1. quadruple perovskite SrCu3Fe4O12: r2SCAN+U largest site-resolved magnetic moment 3.83 μB, magnetisation μ_0M 0.00 T, magnitude of the spin polarisation of the Fermi-level density of states 0.0 %, min(E_non-FM) − E_FM -24 meV per magnetic atom
2. CsAlS2 in P-43m: DD-RSH-CAM with spin-orbit coupling calculated DD-RSH-CAM direct–fundamental gap difference E_g,dir − E_g 0.00 eV
3. KTlCr2Se4 in P2/m: r²SCAN formation enthalpy -0.93 eV atom⁻¹
4. ordered Na0.5Li0.5VO2 in C2/m: r2SCAN+U volume per atom 9.7 Å^3/atom
5. LuAuAl2 in Cmcm: r²SCAN formation enthalpy -0.68 eV atom⁻¹
6. BaSrTiTcO6 in F-43m: r²SCAN volume per atom 12.6 Å^3/atom
7. MgMnSe2 in P2221: HSE calculated VBM–CBM gap 2.88 eV
8. Ruddlesden–Popper K2SrTa2O7: HSE calculated VBM–CBM gap 3.62 eV [measured: optical gap 3.8 eV (roughly, at an unstated temperature, by diffuse reflectance, on a powder)]
9. lanthanum manganite (LaMnO3) in Imma: r²SCAN density ρ 6.71 g/cc, crystal binding energy relative to isolated atoms 6.14 eV atom⁻¹, density of states at the Fermi energy 0.11 per eV per atom [measured: LaMnO3 (Pnma): density 6600 kg/m³ (298 K, from lattice constants); LaMnO3 (perovskite, Pnma): cohesive energy 6.084 eV per atom]
10. NiFeGaO4 in Imma: GGA-PBE calculated smallest direct band-gap energy E_g,dir 0.59 eV
11. K3Sc2Bi3 in Pmmn: r²SCAN net spin moment 0.00 μB/atom
12. BaPb2TeO6 in R-3: the Bethe-Salpeter equation (on r2SCAN's bands) BSE binding energy of the lowest singlet exciton 0.366 eV
13. Li2HgPd2O4 in C2/m: r²SCAN calculated smallest direct band-gap energy E_g,dir 1.45 eV
14. KCu(CO3)2 in R-3: r²SCAN density ρ 3.09 g/cc, signed distance to the hull of all other phases (positive above) 13 meV/atom, crystal binding energy relative to isolated atoms 5.07 eV atom⁻¹
15. Hg3S2 in P-1: HSE06+D3 calculated smallest direct band-gap energy E_g,dir 1.62 eV, calculated electronic band gap E_g with SOC included 0.99 eV, density ρ 9.22 g/cc, signed distance to the hull of all other phases (positive above) 36 meV/atom
16. Cs3Sn3SiCl13 in R3: HSEsol volume per atom 38.1 Å^3/atom